crystal & space group & system & theory & remark & theoretical band gap E$_{g}$ [eV] & measured \\
\hline
PdV$_{6}$Ta$_{2}$ & Immm, No. 71 & - & PBEsol & - & 0.00 & - \\
In$_{3}$Ca$_{2}$(100) surface & Fdd2, No. 43 & 8.1 Å film & MS-PBEl & - & 0.00 & - \\
tin monoxide(010) surface & P2$_{1}$2$_{1}$2$_{1}$, No. 19 & 5.4 Å film & sX-LDA & - & 2.51 & bulk SnO (P4/nmm): band gap = 0.7 eV \\
AuPt & Cmmm, No. 65 & - & HSE06 & - & 0.00 & Au0.5Pt0.5 (alloy): band gap = 0 eV (metallic, no gap) \\
ZnSnO$_{2}$(001) surface & P$\bar{1}$, No. 2 & 22.2 Å film & HSE06 & - & 2.42 & - \\
ThNa$_{2}$As$_{2}$(10$\bar{1}$1) surface & P$\bar{3}$m1, No. 164 & 10.3 Å film & HSE06 & - & 0.54 & - \\
barium aluminate & P2$_{1}$/m, No. 11 & - & DD-r2SCANH & - & 6.26 & BaAl2O4 (P63): optical gap = 6.5 eV (roughly, at 10 K, by ultraviolet excitation spectroscopy, on a powder) \\
Sn$_{4}$RhLa$_{2}$(110) surface & Amm2, No. 38 & 4.8 Å film & HSE12s & - & 0.00 & - \\
HfNi3Ge2 & P63/mmc & (10-10) surface, 3.5 Å film & HSE06 & - & 0.00 & - \\
Al$_{2}$CuCoRu$_{2}$(110) surface & P4/mmm, No. 123 & 8.2 Å film & HISS & - & 0.00 & - \\
ZnRhCa(110) surface & Pnma, No. 62 & 11.1 Å film & HSE06 & - & 0.00 & - \\
ordered ZnP$_{0.5}$SbAs$_{0.5}$ & Cc, No. 9 & - & SG4 & - & 0.00 & - \\
Al$_{2}$Co & Fm$\bar{3}$m, No. 225 & - & PBEsol & - & 0.00 & - \\
CoIr$_{2}$Ti$_{4}$(10$\bar{1}$1) surface & R$\bar{3}$m, No. 166 & 10.9 Å film & HSE06 & - & 0.00 & - \\
GdMg$_{3}$ & Fm$\bar{3}$m, No. 225 & - & optB86b-vdW+U+SOC & not the ground state & 0.00 & - \\
AgPdCa$_{4}$(110) surface & P4/mcc, No. 124 & 10.4 Å film & HSE06 & - & 0.00 & - \\
Ga$_{6}$AgSr & P4/mmm, No. 123 & - & LDA & - & 0.00 & - \\
NiMg$_{2}$O$_{4}$ & Cmmm, No. 65 & - & evGW0@PBEsol & - & 3.19 & - \\
Cu3Nb2O8 & P-1 & - & HSE06 & not the ground state & 2.92 & Cu3Nb2O8 (P-1): band gap = 2.5 eV (film, 145 nm, 295 K, UV-vis absorption edge) \\
AgScP$_{2}$Se$_{6}$ & P$\bar{3}$1c, No. 163 & nanosheet, 3 layers & rVV10 & - & 1.49 & - \\
ZnAu$_{2}$Mn & Fm$\bar{3}$m, No. 225 & - & optPBE-vdW & - & 0.00 & - \\
TaNb3SeS11 & Pm & - & rev-vdW-DF2 & - & 0.00 & - \\
Zr2Ir2CoNiAl2 & P-4m2 & - & GAM & - & 0.00 & - \\
Cu2TeBr6 & R-3 & sheet, 1 layer & HSE06+D3 & - & 2.58 & - \\